Simulation summary

Zn$_2$GeO$_4$ (R-3) by LAK → volume 13.7 Å3/atom [measured: volume 13.41 Å³/atom (diffraction)]
Pd(IO3)2 (Pbca) by r2SCANh → volume 15.1 Å3/atom [measured: volume 14.76 Å³/atom (293 K, diffraction)]